Simulation summary

At the rigid-ion Morse (force field) level, Sr2Co3O5 [Immm] shows a frequency of the lowest Γ-point optical mode (negative values denote imaginary frequencies) of 62.52 1/cm.

At the GGA-PBEsol level, GeSi6C [P3m1] shows an average DOS within approximately ±0.2 eV of the Fermi level of 0.114 states/eV per atom.

At the evGW@r2SCAN level, PbHgS2 [Pmc2_1] (on the lattice of CdHgS2) shows a calculated bandgap energy of 1.51 eV.

According to MVS, MnVF6 [R-3] has a magnetization M of 0.75 μB/atom.

According to DFT-LDA, TaAl5 [Amm2] has an average volume per atom of 15.8 Å3/atom.

According to HSE06 hybrid DFT, KCaBN2 [I-4m2] has a calculated bandgap energy of 2.52 eV.

At the DFT-LDA level, half-Heusler HfPtGe [F-43m] shows a calculated bandgap energy of 1.11 eV.

According to HSE12, MgScZr [P3m1] has a C33 of 146.8 GPa, a C44 of 33.70 GPa, a Hill-averaged Poisson ratio of 0.230, a polycrystalline longitudinal sound velocity of 5.506 km s⁻¹, a transverse wave speed cT in a polycrystalline solid of 3.261 km s⁻¹ and a Debye temperature from elastic constants of 372.7 K.

According to r2SCAN meta-GGA, Mn2Bi [P4/nmm] (remark: not the ground state; doubtful: two programs disagree under PBEsol) has an average DOS within approximately ±0.2 eV of the Fermi level of 0.719 states/eV per atom and a spin polarization ratio near the Fermi energy of -46.61 %.

At the GGA-PBEsol level, MnSiO3 [R-3] shows an average volume per atom of 9.4 Å3/atom. Measurements on MnSiO3 (P-1) find a volume of 11.60 Å³/atom (diffraction).

According to mBEEF, YNb2Ge2 [I4/mmm] (on the lattice of YV2Ge2) has an average DOS within approximately ±0.2 eV of the Fermi level of 0.288 states/eV per atom.

According to HSE06+D3(BJ), InOCl [Pmmn] has a calculated bandgap energy of 4.06 eV.

According to HSE06 hybrid DFT, MgTeO4 [I-4] (on the lattice of MgSeO4) has a calculated bandgap energy of 5.10 eV.

At the MACE-MPA-0 (machine-learned potential) level, BaAgSn [P63/mmc] shows an average volume per atom of 33.4 Å3/atom.

At the PET-MAD-S 1.6 (machine-learned potential) level, Ba3RaPd2O6 [C2] (remark: doubtful: the cell and its end members may not have kept one structure) shows a mixing energy relative to Ra2PdO3 and Ba2PdO3 in the Immm structure of -17.40 meV/atom.

According to HSE06 hybrid DFT, Pt3Te2 [R32] has a frequency of the lowest Γ-point optical mode (negative values denote imaginary frequencies) of 100.2 1/cm.

According to TASK, CdHg2Zn3S6 [Pmm2] has a calculated Eg^dir of 2.003 eV.

At the r2SCAN meta-GGA level, In3GaNAs3 [P3m1] shows an average DOS within approximately ±0.2 eV of the Fermi level of 0.080 states/eV per atom.

At the HSE06 hybrid DFT level, Rb2LiAlF6 [P-3m1] (-3% biaxial strain in the (11-20) plane, other dimensions held) (remark: without LO-TO splitting) shows an ω_max(Γ) of 732 1/cm.

At the HSE03+SOC level, Sr3Ca3CoCu2Al3 [Cm] shows a calculated bandgap energy of 0.00 eV.

At the MACE-MPA-0 (machine-learned potential) level, Zn4VPN6 [Cm] shows a formation energy per atom of -0.43 eV atom⁻¹.

According to revM06, n = 2 Ruddlesden–Popper Sr3Ti2O7 (+1.6% biaxial strain in the (001) plane, other dimensions held) has a calculated bandgap energy of 5.36 eV. Measurements on unstrained Sr3Ti2O7 (I4/mmm) find a band gap of 3.14 eV (powder, UV-visible diffuse reflectance).

According to MACE-MPA-0 (machine-learned potential), TaVCrRu [P4mm] has a C44 of 86.67 GPa, a Hill-averaged Poisson ratio of 0.314, a polycrystalline longitudinal sound velocity of 5.918 km s⁻¹, a transverse wave speed cT in a polycrystalline solid of 3.081 km s⁻¹ and a Debye temperature from elastic constants of 424.0 K.

According to optB86b-vdW, MnNiSi4 [P4/mmm] has an average volume per atom of 13.0 Å3/atom.